{"compound": "trigonal ordered W0.5Mo0.5N", "space_group": "P3m1", "system": "-1% biaxial strain in the (0001) plane", "method": "PET-OMat-S (machine-learned potential)", "E_strained − E_unstrained [meV atom⁻¹]": 4.916, "mean in-plane stress σ∥ (positive = tensile) [GPa]": -7.849}
{"compound": "wurtzite InSb", "space_group": "P6_3mc", "system": "-1% biaxial strain in the (11-20) plane", "method": "DFT (PBE)", "calculated band gap [eV]": 0.00, "measured": "unstrained InSb (cubic, F-43m): band gap = 0.18 eV (300 K)"}
{"compound": "trigonal GeSi5", "space_group": "P3m1", "method": "DFT (r2SCAN)", "crystal density [g/cm³]": 2.877, "mean NN distance [Å]": 2.360, "cell length a [Å]": 3.871, "c-axis lattice parameter [Å]": 9.479, "average Ge-site bond length (4 nearest neighbors) [Å]": 2.387}
{"compound": "rhombohedral LiAsF6", "space_group": "R-3", "system": "+1.6% biaxial strain in the (0001) plane", "method": "DFT (PBEsol)", "remark": "doubtful: two programs disagree under PBEsol", "mean atomic volume [Å³ per atom]": 12.5}
{"compound": "trigonal TiZrHfN3", "space_group": "P3m1", "system": "+1% uniaxial strain along [0001]", "method": "PET-MAD-S 1.6 (machine-learned potential)", "E_strained − E_unstrained [meV atom⁻¹]": 0.962, "uniaxial tensile stress (negative in compression) [GPa]": 2.753}
{"compound": "orthorhombic ordered Ga0.5Al0.5P0.75As0.25", "space_group": "Amm2", "system": "+2.4% uniaxial strain along [010]", "method": "GFN1-xTB (tight binding)", "mean atomic volume [Å³ per atom]": 22.3}
{"compound": "orthorhombic ordered WGe0.6Si1.4", "space_group": "Fmm2", "method": "DFT (PBEsol)", "remark": "doubtful: it includes the strain energy of another functional's geometry", "E_form [eV atom⁻¹]": -0.28}
{"compound": "trigonal VTiCN", "space_group": "P3m1", "system": "on the lattice of TiNbCN", "method": "DFT (PBE)", "total magnetic moment per atom [μ_B/atom]": 0.28}
{"compound": "ordered In0.5Ga0.5Te", "system": "2D sheet", "method": "rSCAN", "remark": "doubtful", "ionization potential [eV]": 5.69}
{"compound": "ScBN2", "space_group": "P4/mmm", "method": "PW91", "remark": "doubtful", "density of states N(E) averaged over approximately EF ± 0.2 eV [states/eV per atom]": 0.173}
{"compound": "rhombohedral HfAl2SrO6", "space_group": "R32", "method": "DFT (r2SCAN)", "cell length a [Å]": 5.250, "c-axis lattice parameter [Å]": 12.76, "crystal density [g/cm³]": 6.803, "mean NN distance [Å]": 1.953}
{"compound": "monoclinic ordered MgGa0.5Al1.5O4", "space_group": "C2/m", "method": "DFT (LDA)", "CBM effective mass [m_e]": 0.33}
{"compound": "monoclinic CoIr2Ru", "space_group": "C2/m", "system": "-1.6% biaxial strain in the (001) plane", "method": "DFT (PBE)", "longest center-to-vertex distance in the Ir coordination polyhedron [Å]": 2.711, "ε⊥ (normal to the (001) plane) [%]": 1.111}
{"compound": "galena (PbS)", "space_group": "Fm-3m", "system": "-1.5% uniaxial strain along [001]", "method": "DFT (PBEsol)", "E_strained − E_unstrained [meV atom⁻¹]": 2.822, "uniaxial tensile stress (negative in compression) [GPa]": -2.413}
{"compound": "BaBeTe2", "space_group": "R-3m", "method": "revPBE", "remark": "doubtful: the cell is unstable against strain in DFT", "Voigt–Reuss–Hill shear modulus [GPa]": 28.79, "VRH Young's modulus [GPa]": 74.84, "C11 [GPa]": 102.5, "C12 [GPa]": 39.86, "C13 [GPa]": 46.13, "C33 [GPa]": 91.71}
{"compound": "Sr2BiFeO6", "space_group": "Fm-3m", "method": "AM05", "remark": "not the ground state", "density of states N(E) averaged over approximately EF ± 0.2 eV [states/eV per atom]": 0.328, "spin polarisation of the electronic states near the Fermi level [%]": -89.03, "highest spin moment of any atom [Bohr magnetons]": 2.458}
{"compound": "beta-FeB", "space_group": "Pnma", "method": "DFT (r2SCAN)", "density of states N(E) averaged over approximately EF ± 0.2 eV [states/eV per atom]": 0.463, "spin polarisation of the electronic states near the Fermi level [%]": -48.57, "highest spin moment of any atom [Bohr magnetons]": 2.283, "measured": "ordered moment = 1.1 μB (for Fe, 4 K, magnetisation)"}
{"compound": "KH2PO3Te", "space_group": "Cm", "method": "SevenNet-l3i5+D3(BJ) (machine-learned potential)", "bulk modulus K [GPa]": 18}
{"compound": "B1 CdTe", "system": "+1% biaxial strain in the (001) plane", "method": "DFT (PBEsol)", "mean Fermi speed [10⁵ m/s]": 5.505, "E_strained − E_unstrained [meV atom⁻¹]": 1.642, "mean in-plane stress σ∥ (positive = tensile) [GPa]": 1.068}
{"compound": "YMn2Sb2", "space_group": "P-3m1", "method": "PET-OMat-S (machine-learned potential)", "E_form [eV atom⁻¹]": -0.26}
{"compound": "trigonal ordered Sn0.8Ge0.2SSe", "space_group": "P3m1", "system": "-3% uniaxial strain along [11-20]", "method": "PBE+D3(BJ)", "mean atomic volume [Å³ per atom]": 23.1}
{"compound": "zeta-Mn2N", "system": "+2.4% uniaxial strain along [001]", "method": "DFT (PBE)", "mean atomic volume [Å³ per atom]": 9.9}
{"compound": "GaN", "system": "+0.5% uniaxial strain along [11-20]", "method": "GFN1-xTB (tight binding)", "E_strained − E_unstrained [meV atom⁻¹]": 0.151, "uniaxial tensile stress (negative in compression) [GPa]": 0.750}
{"compound": "Te-I", "system": "+1.5% biaxial strain in the (10-10) plane, other dimensions held", "method": "GW (G₀W₀@PBE)", "calculated lowest direct bandgap [eV]": 0.428, "measured": "unstrained Te (hexagonal, P3121): band gap = 0.33 eV"}